Computed values

At the r²SCAN+D3(BJ)-ATM level, HfZr3Cu2 [P4mm] shows an atomic volume of 18.9 A^3/atom. According to HSE06, Pd2Si [Immm] has an atomic volume of 13.9 A^3/atom. In experiments on Pd2Si (P-62m), the volume is 13.94 Å³/atom (diffraction).